triclinic La4LuSc3O12 (P-1), applied [010]–[100] shear of +4.5% by PBE0 → calculated electronic band gap 6.61 eV
hexagonal TiN (P6_3/mmc) by PET-OMAD-S (machine-learned potential) → V/N 9.5 Å³ per atom; vs lab value: TiN (Fm-3m): volume = 9.51 Å³/atom (diffraction)
rock-salt PbSe (Fm-3m), ε_biax = +1.6% in the (110) plane by LDA → V/N 27.6 Å³ per atom; vs lab value: unstrained PbSe (Fm-3m): volume = 28.67 Å³/atom (298 K, diffraction)
monoclinic RbCoFeF6 (C2/m) by PBE+U → formation energy per atom -2.69 eV/atom
rhombohedral TaZrSi2 (R-3m), ε_biax = +2% in the (0001) plane by WC → V/N 18.0 Å³ per atom
β-GaAlO3, applied [010]–[001] shear of +5.4% by PBEsol → total energy per atom referenced to zero strain 5.186 meV per atom, τ_shear 2.971 GPa
zinc-blende ZnS, ε_biax = +2% in the (001) plane by PBE → total energy per atom referenced to zero strain 4.302 meV per atom, average in-plane stress (σ_xx + σ_yy)/2 (tensile > 0) 1.681 GPa
monoclinic GeSi11 (C2) by GFN1-xTB (tight binding) → B_0 83 GPa
trigonal Si3Ge2Sn (P3m1), ε_biax = +1.2% in the (10-10) plane by GFN1-xTB (tight binding) → V/N 24.5 Å³ per atom
tetragonal DyCeFe2Si2 (P4mm), ε_biax = -0.5% in the (001) plane by PBEsol → unit cell dimension a 3.976 angstrom, lattice constant c 6.466 angstrom, calculated density 7.644 g/cc, average distance from each atom to its closest neighbor 2.484 angstrom, shortest center-to-vertex distance in the Si coordination polyhedron 2.295 angstrom, distance from Si to its farthest first-shell neighbor 2.311 angstrom
monoclinic PdNi5Al6 (C2/m), biaxially strained by +1.5% in the (010) plane, cell otherwise fixed by PBE → calculated electronic band gap 0.00 eV
rhombohedral ordered In0.5Al0.5N (R3m), P = 1.5 GPa by PBEsol → V/N 12.8 Å³ per atom
orthorhombic Ta2CuAl (Pmmm) by revTPSS → electronic density of states near the Fermi level (within about 0.2 eV) 0.531 states/eV per atom
BiSbTe3 (R3m) by PBE+D3(BJ) → unit cell dimension a 4.330 angstrom, lattice constant c 30.07 angstrom, calculated density 7.280 g/cc, average distance from each atom to its closest neighbor 3.063 angstrom
monoclinic InGa3Al2N6 (Cm), +2% uniaxial deformation along [010] by PBEsol → unit cell dimension a 11.77 angstrom, b 3.274 angstrom, lattice constant c 7.616 angstrom, calculated density 5.418 g/cc, average distance from each atom to its closest neighbor 1.936 angstrom, shortest center-to-vertex distance in the Al coordination polyhedron 1.899 angstrom
orthorhombic Pt7Si4 (Imm2), ε_biax = -0.5% in the (100) plane by PBEsol → V/N 14.4 Å³ per atom